## triclinic V₂Mo₁₃ (No. 2), (1̄11)-oriented surface
r²SCAN results
work function: 4.14 eV

## cubic zirconium monoarsenide (No. 198)
r²SCAN results
volume: 19.3 Å³ per atom
expt.: ZrAs (P63/mmc): volume 20.16 Å³/atom (diffraction)

## orthorhombic Ag₂GeTe₂Se (No. 36)
HSE06 with spin-orbit coupling results
calculated band gap: 0.53 eV

## monoclinic Zn₁₆O₁₅Se (No. 8)
B3LYP results
formation energy: -1.58 eV per atom

## orthorhombic LaMn₂B₆ (No. 71)
r²SCAN results
largest atomic moment: 2.22 μB
magnetisation: 0.00 T
size of the spin polarisation at Fermi level: 0.00 %
lead of parallel spins over the best other order: -130 meV per magnetic atom

## tetragonal MnRh₄In₃ (No. 123), (112)-oriented surface
r2SCAN+rVV10 results
work function: 4.66 eV

## BaIn2Sb4 (Pnma), compare: mixture
PBEsol against the same mixture relaxed again results
energy in PBEsol above the mixture of its competing phases: -5 meV per atom

## monoclinic Y₁₅CoO₁₆(O₂)₈ (No. 8)
PBE0 results
remark: the magnetic order is undecided
largest atomic moment: 2.99 μB
magnetisation: 0.08 T

## hexagonal Sc₃SiN₂ (No. 194), (101̄1)-oriented surface
r2SCAN+rVV10 results
surface energy: 1.86 J/m²

## tetragonal WNi₆Zn (No. 123)
r²SCAN results
volume: 11.3 Å³ per atom

## hexagonal TbPdIn (No. 189)
r2SCAN+rVV10 results
formation energy: -0.92 eV per atom

## orthorhombic CsDyBeTe₃ (No. 63)
HSE06 results
volume: 35.8 Å³ per atom